{"formula": "Na2HgBrCl3", "sg": "Amm2", "xc": "r2SCAN", "formation energy per atom [eV per atom]": -1.50}
{"formula": "Zr2N2Se", "sg": "P63/mmc", "case": "+1% biaxial strain in the (0001) plane", "xc": "LDA", "calculated Eg^dir [eV]": 1.382}
{"formula": "In5N4P", "sg": "R3m", "xc": "HSE06", "volume [A^3/atom]": 17.2}
{"formula": "Ca2YAgSe4", "sg": "P2/m", "xc": "MS0", "CBM effective mass [m_0]": 0.48}
{"formula": "BaSrIn4O8", "sg": "Pm", "xc": "r2SCAN", "mh* (harmonic average over directions) [m_0]": 1.487, "ω_max(Γ) of the simulation cell [cm⁻¹]": 568.0, "BaIn2O4–SrIn2O4 mixing energy (P21/m endmembers as reference) [meV/atom]": 6.649}
{"formula": "K2BaTa2O7", "sg": "I4/mmm", "case": "on the lattice of K2SrTa2O7", "xc": "r2SCAN+D3(BJ)", "softest optical mode frequency at q = 0 (negative if unstable) [cm⁻¹]": 73.76, "average high-frequency dielectric constant": 3.978, "directionally averaged long-wavelength refractive index": 1.994, "birefringence n∥ − n⊥ relative to the optic axis": -0.124}
{"formula": "GeGaAsS", "sg": "P3m1", "xc": "r2SCAN+D3(BJ)", "mh* (harmonic average over directions) [m_0]": 0.358}
{"formula": "TiZrW2Si2", "sg": "I4mm", "xc": "PBEsol", "volume [A^3/atom]": 16.2}
{"formula": "TiTa2W3", "sg": "P-3m1", "xc": "PBEsol", "basal-plane ρλ [10⁻¹⁶ Ω m²]": 5.935, "c-axis resistivity–mean free path product [10⁻¹⁶ Ω m²]": 7.607, "polycrystalline Poisson's ratio ν (Hill average)": 0.358, "polycrystalline longitudinal elastic wave velocity vl [km/s]": 4.595, "transverse sound velocity vt of the polycrystalline aggregate [km/s]": 2.163, "θD^el [K]": 286.3}
{"formula": "Ca2PdSn", "sg": "P4/mmm", "xc": "PBEsol", "remark": "doubtful", "electronic DOS in a window of about ±0.2 eV centered on the Fermi energy [states/eV per atom]": 0.346, "mean Fermi velocity ⟨vF⟩ [10⁵ m/s]": 7.639}
{"formula": "Hf2AlC", "sg": "R-3m", "case": "on the lattice of Hf2GaC", "xc": "PET-OMat-S (machine-learned potential)", "softest optical mode frequency at q = 0 (negative if unstable) [cm⁻¹]": 130.4}
{"formula": "Cu2Sn2AsBiSb2", "sg": "C2", "xc": "PET-MAD-S 1.6 (machine-learned potential)", "softest optical mode frequency at q = 0 (negative if unstable) [cm⁻¹]": 43.07}
{"formula": "NaCl-type scandium phosphide", "xc": "PET-OMat-S (machine-learned potential)", "remark": "without LO-TO splitting", "highest-frequency Γ mode without LO–TO splitting [cm⁻¹]": 272}
{"formula": "cubic CaSiO3 perovskite", "sg": "Pm-3m", "lab value": "CaSiO3 (P-1): volume = 12.18 Å³/atom (diffraction)", "xc": "LDA", "volume [A^3/atom]": 8.9}
{"formula": "Cs2Ag2ZnHgSe4", "sg": "C222", "xc": "PBEsol", "remark": "doubtful: it relaxed to a cell whose proportions differ from the given one's by over 8%", "volume [A^3/atom]": 26.8}
{"formula": "Ga4SnSb2Te", "sg": "I-42m", "case": "at 8 GPa", "xc": "r2SCAN", "relative change in volume ΔV/V0 [%]": -11.62}
{"formula": "Te4AsP3Se2", "sg": "Cm", "xc": "SCAN+rVV10", "volume [A^3/atom]": 25.6}
{"formula": "CsInS2", "sg": "R-3m", "xc": "LDA", "softest optical mode frequency at q = 0 (negative if unstable) [cm⁻¹]": 61.04}
{"formula": "Ba2La2O2S3", "sg": "C2/m", "case": "on the lattice of Sr2La2O2S3", "xc": "r2SCAN", "ε(0)": 13.0}
{"formula": "RhCu3", "sg": "Pmmm", "case": "on the lattice of AuCu3", "xc": "PBEsol", "magnetic moment [μB per atom]": 0.07}
{"formula": "Ba2In3Ge", "sg": "R-3m", "xc": "HSE06", "softest optical mode frequency at q = 0 (negative if unstable) [cm⁻¹]": 32.80}
{"formula": "AuIn2AsTe2", "sg": "I-4m2", "xc": "mBJ", "calculated energy gap [eV]": 0.00}
{"formula": "body-centered tetragonal indium", "lab value": "volume = 26.14 Å³/atom (diffraction)", "xc": "r2SCAN", "volume [A^3/atom]": 26.2}
{"formula": "Ni2CuAl", "sg": "I4/mmm", "case": "-1% biaxial strain in the (001) plane", "xc": "PBEsol", "volume [A^3/atom]": 11.1}
{"formula": "Na2NiO2", "sg": "P-3m1", "xc": "PBEsol+U", "largest local magnetic moment (spin contribution) [μ_B]": 1.732}
{"formula": "BaLaCuSe3", "sg": "Cmcm", "xc": "HSE06", "remark": "without LO-TO splitting", "highest-frequency Γ mode without LO–TO splitting [cm⁻¹]": 183}
{"formula": "FrRbAg2Te2", "sg": "P-3m1", "case": "at 4.5 GPa", "xc": "PBEsol", "volume [A^3/atom]": 30.6}
{"formula": "Ti4TaV3C4", "sg": "R3m", "xc": "r2SCAN", "calculated energy gap [eV]": 0.00}
{"formula": "VCr", "sg": "Pm-3m", "xc": "PBEsol", "remark": "without LO-TO splitting", "highest-frequency Γ mode without LO–TO splitting [cm⁻¹]": 324}
{"formula": "MoPt5", "sg": "P-62m", "xc": "r2SCAN", "density [g/cc]": 19.44, "mean nearest-neighbor separation [Å]": 2.756, "unit-cell edge length a [Å]": 4.809, "lattice parameter c [Å]": 4.570, "average Pt-site bond length (12 nearest neighbors) [Å]": 2.785}
{"formula": "TiPH", "sg": "F-43m", "xc": "rVV10", "remark": "without LO-TO splitting", "highest-frequency Γ mode without LO–TO splitting [cm⁻¹]": 401}
{"formula": "2H-niobium diselenide", "case": "+3% biaxial strain in the (0001) plane", "xc": "LDA", "electronic DOS in a window of about ±0.2 eV centered on the Fermi energy [states/eV per atom]": 1.044, "E(ε) − E(0) [meV/atom]": 22.75, "average in-plane stress (tensile positive) [GPa]": 5.386}